Simulation summary

La2Pd2Bi (space group P4/mbm) by r2SCAN → volume per atom 26 Å^3/atom
Pd6Zn2B (space group I4/m) by r2SCAN → ΔE_f -0.4 eV atom⁻¹
NiAu2In6 (space group P-3m1) by r2SCAN → ρ 9.52 g cm⁻³, energy relative to competing phases -2 meV atom⁻¹, atomization energy per atom 3.14 eV atom⁻¹, density of states at the Fermi level 0.32 per eV per atom
Ba16TiOsW6O40 (space group P1) by DD-r²SCANH with spin-orbit coupling → calculated energy band gap 2.6 eV
Nb3RuPtB4 (space group Pmmn), (1 1 1) surface plane by PBEsol → surface energy γ 2.7 J m-2
Ti4Ir2Au2Zn (space group I4/mmm) by r2SCAN → largest atomic magnetic moment 0.58 μB, μ_0M_s 0.00 T, modulus of the electron spin polarization P(E_F) 0.00 %
rock-salt CaO (space group Fm-3m) by G0W0 with the Bethe-Salpeter equation (from r²SCAN) (remark: estimated for the indirect exciton, with the direct one at 6.37 eV) → calculated optical gap E_opt from G_0W_0 plus the Bethe-Salpeter equation 5.92 eV; vs observed: band gap 6.9 eV (direct, from optical data)
BaEuO2 (space group R-3m), (10-17) surface by r2SCAN → E_vac − E_F 1.9 eV
LiCa5V3O9 (space group C2/m) by HSE06 → volume per atom 12 Å^3/atom
CsTa9Te16 (space group P-3m1) by r²SCAN+rVV10 → ΔE_f -0.4 eV atom⁻¹
Nb3PbC2S2 (space group R-3m), (0001) surface plane by r2SCAN → surface energy γ 0.3 J m-2
Cs11Sb3O13 (space group P1) by HSE06 → calculated direct gap E_g^dir 2.15 eV
CaHg2O2 (space group C2/c) by r2SCAN → magnetic moment per atom 0.0 μ_B/atom
Fe2PtAl2 (space group I4/mmm) by r2SCAN (remark: the magnetic order is undecided) → largest atomic magnetic moment 2.52 μB, μ_0M_s 0.83 T, modulus of the electron spin polarization P(E_F) 38 %, energy of the lowest non-ferromagnetic order relative to the ferromagnetic state 1.6 meV per magnetic atom
Y3Ag2In (space group P-3m1), V(In)[0] center, In-rich by r2SCAN → E_form 2.3 eV
double perovskite Ca2AlNbO6, Co(i) center by r²SCAN, against HSE06's band edges → donor depth below E_c 1.22 eV, acceptor charge transition level referenced to the VBM 4.07 eV, distance of the deepest charge transition level from the closer band edge 2.11 eV
Mn2RhAg (space group P4/mmm) by r2SCAN → largest atomic magnetic moment 3.98 μB, μ_0M_s 0.00 T, modulus of the electron spin polarization P(E_F) 0.00 %, energy of the lowest non-ferromagnetic order relative to the ferromagnetic state -133 meV per magnetic atom
AlGeSe (space group P-3m1) by HSE06 → calculated direct gap E_g^dir 1.41 eV
CaN4 (space group I41/amd), face: (0 0 1) by PBEsol → ⟨γ⟩_Wulff 0.29 J m-2, equilibrium morphology flatness 1.59, crystal elongation from the Wulff construction 1, Wulff shape sphericity Ψ 0.86, energy of formation for a particle 5 nanometres in size -0.303 eV atom⁻¹, proportion of the equilibrium crystal habit covered by {001} faces 24 %
YHfB4 (space group P6/mmm), (0001) surface plane by r2SCAN → surface energy γ 2.8 J m-2
GdBiO3 (space group P42/m) by r2SCAN → ΔE_f -2.5 eV atom⁻¹
BaSi2O5 (space group Pnma) by r2SCAN → volume per atom 15 Å^3/atom; vs observed: volume 15.05 Å³/atom (diffraction)
ZnGaIO6 (space group P321) by r²SCAN+rVV10 → volume per atom 11 Å^3/atom
Ca2CoSi (space group P4/nmm) by r2SCAN → volume per atom 25 Å^3/atom
GeAs2Te4 (space group Pmn2_1) by rev-vdW-DF2 → magnetic moment per atom 0.0 μ_B/atom
Y2Ga3Al3(BO3)8 (space group P1) by HSE06 → calculated E_g (with SOC) 7.13 eV, ρ 4.20 g cm⁻³, energy relative to competing phases 5 meV atom⁻¹
chalcopyrite CdSiP2 by HSE06 with spin-orbit coupling → calculated energy band gap 2.0 eV; vs observed: band gap 2.2 eV
SrNi2In3 (space group P6/mmm), (21-30) surface plane, no spin by r2SCAN → surface energy γ 0.9 J m-2
Ga8O11F2 (space group C2/m), (1 0 0) surface plane by r²SCAN+rVV10 → semilocal EA 4.18 eV, depth of the valence band maximum below the vacuum level in semilocal DFT 7.33 eV
Er3NiPd (space group R3) by r2SCAN → shear modulus G 10 GPa, elastic modulus (E) 28 GPa
NiCrO4 (space group Cmcm), (1 1 2) surface plane by r²SCAN+U → surface energy γ 0.6 J m-2
CuAlO(OH)2 (space group P2_1) by r²SCAN+D4 → volume per atom 8 Å^3/atom